Calculated properties

At the DFT (LDA) level, orthorhombic HfWO5 (Amm2, No. 38) shows a V/N of 13.8 A^3/atom.
According to r²SCAN+rVV10, hexagonal TiWO2 (P-6, No. 174) (remark: doubtful: it includes the strain energy of another functional's geometry) has an E_form of -1.60 eV per atom.
At the DFT (LDA) level, SnSi2O6 (C2) (+2% uniaxial strain along [100]) shows a length of lattice vector a of 9.216 angstrom, a lattice parameter b of 4.746 angstrom, a c-axis length of 5.570 angstrom, a ρ of 3.693 g/cc, an average nearest-neighbor distance of 1.654 angstrom and a smallest first-neighbour distance of silicon of 1.614 angstrom.
According to DFT (PBE), CdMnSe2 (P3m1) has an E_form of -0.50 eV per atom.
At the r²SCAN+D4 level, In3GaSe4 (P3m1) (+2% biaxial strain in the (0001) plane) shows a computed energy band gap of 0.39 eV.
At the rev-vdW-DF2 level, B2 RuAl (-1% biaxial strain in the (111) plane) shows a V/N of 13.3 A^3/atom. As measured, unstrained RuAl (Pm-3m) has a volume of 13.39 Å³/atom (diffraction).
According to DFT (r2SCAN), orthorhombic In2Sb2Se3Te3 (Imm2, No. 44) has a length of lattice vector a of 4.238 angstrom, a lattice parameter b of 5.992 angstrom, a c-axis length of 22.43 angstrom, a ρ of 6.371 g/cc, an average nearest-neighbor distance of 2.907 angstrom and a smallest first-neighbour distance of tellurium of 2.992 angstrom.
According to DFT (PBE), tetragonal Ta5As4 (I4/m, No. 87) has an E_form of -0.51 eV per atom.
At the DFT (r2SCAN) level, hexagonal LaAg2 (P6/mmm, No. 191) (on the lattice of LaZn2) (remark: without LO-TO splitting) shows a maximum zone-center phonon frequency (no LO-TO splitting) of 192 cm-1.
According to DFT (PBEsol), monoclinic FePd3B4 (Pm, No. 6) has an E_form of -0.14 eV per atom.
According to DFT (PBE), rhombohedral ZrTiN2 (R-3m, No. 166) (-3.6% uniaxial strain along [11-20]) has an electronic DOS in a window of about ±0.2 eV centered on the Fermi energy of 0.392 states/eV per atom, a strain energy E_s of 17.20 meV/atom and a σ_uniaxial (tensile > 0) of -14.11 GPa.
At the DFT (PBEsol) level, tetragonal Ni (I4/mmm, No. 139) shows a ρ of 9.266 g/cc, an average nearest-neighbor distance of 2.402 angstrom, a length of lattice vector a of 2.901 angstrom, a c-axis length of 2.501 angstrom and an avg. NN distance at the Ni site (14 neighbors) of 2.559 angstrom. In experiments on Ni (fcc, Fm-3m), the density is 8.9 g/cm³ (298 K).
At the DFT (PBE) level, trigonal Al5InN6 (P31m, No. 157) (+3% biaxial strain in the (0001) plane) (remark: without LO-TO splitting) shows a maximum zone-center phonon frequency (no LO-TO splitting) of 697 cm-1.
According to DFT (PBEsol), MoSi2-type Au2Al (-2% uniaxial strain along [001]) has a length of lattice vector a of 3.355 angstrom, a c-axis length of 8.589 angstrom, a ρ of 14.46 g/cc, an average nearest-neighbor distance of 2.726 angstrom, a smallest first-neighbour distance of aluminum of 2.735 angstrom and a maximum first-shell Al–neighbour separation r_max of 3.355 angstrom.
According to rigid-ion Morse (force field), andalusite (Al2SiO5) has a V/N of 10.5 A^3/atom. Experimentally, it has a volume of 10.71 Å³/atom (295 K, diffraction).
According to DFT (PBEsol), CsCl-type CoAl has an elastic constant C44 of 152.2 GPa, an isotropic Poisson ratio (VRH) of 0.246, a polycrystalline longitudinal sound velocity of 7.454 km/s, a speed of sound (shear waves, polycrystal) of 4.326 km/s and a Debye temperature from elastic constants of 637.9 K. Experimentally, it has a Debye temperature of 630 K (calorimetric, adiabatic low-temperature calorimetry).
According to hybrid DFT (HSE06), hexagonal Ge5Si (P-62m, No. 189) has a computed energy band gap of 0.49 eV.
At the DFT (PBEsol) level, rhombohedral LaLuCO (R3m, No. 160) (+3% uniaxial strain along [0001]) shows a V/N of 16.3 A^3/atom.
According to DFT (PBE), RbCaInP2 (P-4m2) has a frequency of the lowest Γ-point optical mode (negative values denote imaginary frequencies) of 41.30 cm-1.
According to EAM (force field), CuZr (Cm) (remark: doubtful: it relaxed to a cell whose proportions differ from the given one's by over 8%) has a total energy with respect to the CsCl structure type of 90.05 meV/atom.
According to rigid-ion Morse (force field), SrCaTi2O6 (I-42m) (+1% uniaxial strain along [110], other dimensions held) has a strain energy E_s of 0.925 meV/atom and a σ_uniaxial (tensile > 0) of 2.482 GPa.
According to DFT (PBEsol), rhombohedral Li2TaNbO6 (R3, No. 146) (-1% biaxial strain in the (0001) plane) has a strain component in the direction normal to (0001) of 0.354 %.
At the SevenNet-0+D3(BJ) (machine-learned potential) level, trigonal CaInAs (P3m1, No. 156) shows a frequency of the lowest Γ-point optical mode (negative values denote imaginary frequencies) of 125.5 cm-1.
At the DFT (PBEsol) level, monoclinic ZrTa3Si4 (Pm, No. 6) shows a V/N of 15.6 A^3/atom.
According to DFT (LDA), GaAs (P63mc) (on the lattice of InAs) (remark: doubtful) has an elastic constant C44 of 28.02 GPa, an isotropic Poisson ratio (VRH) of 0.008, a polycrystalline longitudinal sound velocity of 3.796 km/s, a speed of sound (shear waves, polycrystal) of 2.673 km/s and a Debye temperature from elastic constants of 285.6 K. Measurements on unstrained GaAs (F-43m) find a Poisson's ratio of 0.24, a longitudinal speed of sound of 5.24 km/s and a transverse speed of sound of 3.35 km/s (300 K). Measurements on unstrained GaAs (zinc blende, F-43m) find a Debye temperature of 360 K (calorimetric).
According to DFT (LDA), SnSi5Ge6 (Pmm2) (+0.75% uniaxial strain along [010]) has a V/N of 21.6 A^3/atom.
At the r²SCAN+rVV10 level, orthorhombic AlB5P6 (Amm2, No. 38) (at 0.5 GPa) shows a V/N of 17.1 A^3/atom.
According to WC, cubic CoPb (Pm-3m, No. 221) (on the lattice of CoSn) has an electronic DOS in a window of about ±0.2 eV centered on the Fermi energy of 1.044 states/eV per atom, a mean magnitude of the group velocity on the Fermi surface of 2.777 10⁵ m/s, a spin polarisation near the Fermi level of -57.01 % and a largest on-site spin moment of 0.600 μ_B.
At the DFT (PBE) level, cubic PbSrCrBiSe6 (F-43m, No. 216) shows a total magnetic moment per atom of 0.26 μB per atom.
At the MACE-MPA-0 (machine-learned potential) level, tetragonal Ir4NiSi10 (I4/m, No. 87) shows a V/N of 15.2 A^3/atom.
At the rev-vdW-DF2 level, rhombohedral GePb3C6 (R3m, No. 160) shows an electronic DOS in a window of about ±0.2 eV centered on the Fermi energy of 0.193 states/eV per atom.
At the SevenNet-0 (machine-learned potential) level, orthorhombic Sr2HfTiO6 (Amm2, No. 38) (-3% biaxial strain in the (001) plane) shows a V/N of 13.0 A^3/atom.